According to DFT-r2SCAN, AgP2O6 in Pmc21 has a maximum local magnetic moment of 0.45 Bohr magnetons, a μ0M of 0.00 T and a lowest energy among non-FM spin configurations, referenced to FM of -81.2 meV per magnetic atom.

According to r²SCAN+rVV10, AgKO2 in Pmmm, orthorhombic has a cell volume per atom of 15.2 A^3/atom.

At the DFT-HSE06 level, moschelite (HgI) in I4/mmm, tetragonal shows a calculated energy gap of 1.93 eV. In the lab, it shows a band gap of 2.37 eV (at 300 K, by optical absorption, on a single crystal).

At the DFT-r2SCAN level, Cd2O4Pb in Pbam, orthorhombic shows a shear elastic modulus of 43 GPa and a modulus of elasticity of 116 GPa.

At the DFT-PBE level, LaPtSb in P6_3mc, hexagonal shows an enthalpy of formation of -1.08 eV per atom.

At the DFT-r2SCAN level, TiCo2Zn in Fm-3m shows a ρ_calc of 7.86 g cm⁻³, an energy relative to the most stable decomposition products of -33 meV/atom, a cohesive energy per atom of 4.19 eV per atom and a N(EF) of 0.44 per eV per atom.

At the r²SCAN+D4 level, Cl3O10P5 in R3m, rhombohedral shows a ρ_calc of 2.21 g cm⁻³ and an energy relative to the most stable decomposition products of 64 meV/atom.

According to DFT-PBEsol, FeS4V2 in C2/m, monoclinic has a magnetic moment per atom of 0.00 Bohr magnetons per atom.

According to DFT-r2SCAN, CN2Nb3 in P6_3/mcm, hexagonal has a ρ_calc of 8.16 g cm⁻³, an energy relative to the most stable decomposition products of 34 meV/atom, a cohesive energy per atom of 7.15 eV per atom and a N(EF) of 0.35 per eV per atom.

At the r²SCAN+rVV10 level, Mg2MnN2 in I4/mmm, tetragonal shows a cell volume per atom of 16.2 A^3/atom.

At the DFT-r2SCAN level, Pt3Y2Zn in P2_1/m, monoclinic shows a calculated energy gap of 0.00 eV.

At the DFT-r2SCAN level, ZrNi2Be2Si in P-62m shows a bulk modulus B0 of 168 GPa.